DFT results

According to rVV10, Ti3GeC2 (P63/mmc) has an isotropic shear modulus of 123 GPa, an isotropic modulus of elasticity E of 298 GPa, an aggregate Poisson's ratio of 0.208, an elastic constant C11 of 340 GPa, an elastic constant C12 of 88.9 GPa and an elastic constant C13 of 89.2 GPa. Measurements on it find a shear modulus of 141 GPa (speed of sound), a Young's modulus of 321 GPa (300 K, resonant ultrasound spectroscopy) and a Poisson's ratio of 0.19. At the LDA level, NiSO4·H2O (C2/c) shows an elastic constant C33 of 116 GPa, an elastic constant C44 of 42.0 GPa and an elastic constant C66 of 27.4 GPa. According to r²SCAN+D4, 1:2 ordered perovskite Ba3MgNb2O9 has a volume of 13.6 Å3/atom. In experiments on Ba3MgNb2O9 (P-3m1), the volume is 13.65 Å³/atom (diffraction). At the B3LYP level, YCrO4 (I41/amd) shows a bulk modulus of 128 GPa. In experiments on it, the bulk modulus is 136 GPa (zircon, powder, 300 K, high-pressure XRD). According to r2SCAN, triclinic CuWO4 (P-1) has a bulk modulus of 118 GPa. When it is measured, the bulk modulus is 139 GPa (triclinic cuproscheelite, high-pressure powder x-ray diffraction). At the HSE06+D3 level, Bi3(TeO6)(BO3) (P63) shows a lattice parameter a of 8.706 Å and a cell length c of 5.804 Å. In experiments on it, a = 8.751, c = 5.898 Å (293 K, diffraction). At the BEEF-vdW level, PbFeO(BO3) (Pnma) shows a bulk modulus of 49 GPa. According to LAK, NdB4 (P4/mbm) has a lattice parameter a of 7.265 Å and a cell length c of 4.143 Å. In experiments on it, a = 7.22, c = 4.102 Å. At the PBE+D3 level, zinc-blende AlP (F-43m) shows a volume of 20.3 Å3/atom. According to revPBE, C15 GdIr2 has a spin magnetic moment μS on the gadolinium atom of 6.99 μ_B. At the revPBE+D3 level, FeSi2 (Cmce) shows a spin magnetic moment μS on the iron atom of 0.00 μ_B. According to r²SCAN-L, wurtzite AlN (P63mc) has a lattice parameter a of 3.102 Å and a cell length c of 4.983 Å. Experiment gives it a = 3.111, c = 4.98 Å.